Simulation summary

Crystal & Space group & System & Functional & Remark & V/N [Å3/atom] & observed \\
\hline
AuBiS2 & P-6m2 & - & r²SCAN & - & 27.9 & - \\
cooperite (platinum monosulfide) & - & -2% isotropic strain within the (001) plane & PBEsol & - & 17.9 & unstrained PtS (P42/mmc): volume = 18.36 Å³/atom (diffraction) \\
Hf$_2$Ni$_3$Si$_4$ & Cmce, #64 & +3% isotropic strain within the (001) plane & optB88-vdW & - & 14.2 & - \\
tetragonal BTO & P4mm, #99 & - & MACE-MPA-0+D3(BJ) (machine-learned potential) & - & 13.0 & volume = 12.86 Å³/atom (diffraction) \\
Ti$_2$ZrNbGe$_2$Si$_6$ & C222, #21 & +1.6% isotropic strain within the (010) plane & r²SCAN & - & 15.6 & - \\
ordered In$_{0.5}$Ga$_{0.5}$Te & P-6m2, #187 & - & LDA & - & 31.0 & - \\
rhombohedral Sr3ZnIrO6 & R-3c, No. 167 & - & PBEsol & - & 13.4 & - \\
Fe$_3$CoPt$_3$Ni$_5$ & Pmm2, #25 & -2.25% isotropic strain within the (001) plane & EAM (force field) & - & 11.6 & - \\
ScZnInO4 & R3m & - & r²SCAN+rVV10 & - & 12.5 & - \\
Nb$_4$MoN$_5$ & R-3m, #166 & under an applied pressure of 20 GPa & r²SCAN & - & 10.0 & - \\
rutile iridium dioxide & - & - & r²SCAN & - & 10.6 & volume = 10.68 Å³/atom (diffraction) \\
NbMnC & Pnc2, #30 & uniaxial strain ε = +3.6% along [001] & PBEsol & - & 11.8 & - \\
NbCrN$_2$ & Pmm2, #25 & - & PET-OMat-S (machine-learned potential) & - & 9.6 & - \\
Tl4AsF & R-3m & +1% uniaxial strain along [11-20] & SevenNet-0 (machine-learned potential) & - & 28.6 & - \\
SnHfS$_3$ & Pnma, #62 & uniaxial strain ε = -1% along [010] & PBEsol & - & 22.8 & unstrained SnHfS3 (Pnma): volume = 23.42 Å³/atom (diffraction) \\
TiMoC & P3m1, #156 & +2.4% isotropic strain within the (10-10) plane & PET-OMat-S (machine-learned potential) & doubtful: the cells may differ in a second way, such as a distortion that only some of them made, so their differences needn't come from the stated change & 13.0 & - \\
ordered Cd$_{0.5}$Zn$_{0.5}$O & P3m1, #156 & - & PBE & - & 14.7 & - \\
BaZrAl$_8$ & C2/m, #12 & - & PBEsol & - & 20.4 & - \\
Hf$_2$Co$_{12}$P$_7$ & P-6, #174 & - & PBEsol & - & 11.1 & - \\
Cd$_2$ZnSeTe$_2$ & P3m1, #156 & -0.75% isotropic strain within the (0001) plane & PET-OMAD-S (machine-learned potential) & - & 29.8 & - \\
fcc aluminum & - & relaxed from fcc & EAM (force field) & - & 16.6 & volume = 16.41 Å³/atom (diffraction) \\
InGaAl2Sb4 & Cm & - & PBE & - & 31.6 & - \\
CoAgAl & I4mm, #107 & - & rev-vdW-DF2 & - & 13.9 & - \\
Bi2ScAlO6 & P4/mmm & - & CHGNet 0.3.0 (machine-learned potential) & - & 12.2 & - \\